First-principles data

NiAs-type manganese monoantimonide [P6_3/mmc]; DFT (PBE); cell volume per atom: 20 Å³/atom; vs experiment: volume 21.42 Å³/atom (diffraction)
intermetallic TiAuGa [F-43m]; r²SCANh; calculated minimum direct energy gap: 1.57 eV; theoretical density: 9.51 g/cm^3
CoFe4AlO8 (cobalt iron aluminum oxide) [R3m]; r²SCAN+U; theoretical density: 4.92 g/cm^3; energy relative to competing phases: 22 meV per atom
C8H10O2S2 [P1]; r²SCAN+D4; magnetization M: 0.0 μB per atom
ReP (rhenium phosphide) [P2_13]; r2SCAN meta-GGA; theoretical density: 12.71 g/cm^3; E_coh: 5.78 eV atom⁻¹; vs experiment: ReP (phase not stated): density 12 g/cm³
NiU3O10 (nickel uranium oxide) [P-1]; a test of r²SCAN+U's magnetic order (no splitting calculated); average altermagnetic spin splitting (HSE06): 0.000 eV
CsCuO (cesium copper oxide) [Cmcm]; r²SCAN+rVV10; calculated minimum direct energy gap: 1.19 eV
intermetallic GdMgTl [P-62m]; r2SCAN meta-GGA; maximum local magnetic moment: 7.25 Bohr magnetons; magnetization: 0.35 T; modulus of the electron spin polarization P(EF): 29 %; energy change from FM to the most stable non-FM ordering: -26 meV per magnetic atom
Ag2Cs2GeS4 [Fddd]; r²SCAN+rVV10; E_f: -0.8 eV atom⁻¹
SbAsO3 [P2_1/c]; r2SCAN meta-GGA; cell volume per atom: 17 Å³/atom; vs experiment: volume 16.22 Å³/atom (diffraction)
Pt2B (platinum boride) [P6_3/mmc]; r2SCAN meta-GGA; magnetization M: 0.0 μB per atom
Nb4O5Cl8 [P2]; r²SCAN+rVV10; magnetization M: 0.0 μB per atom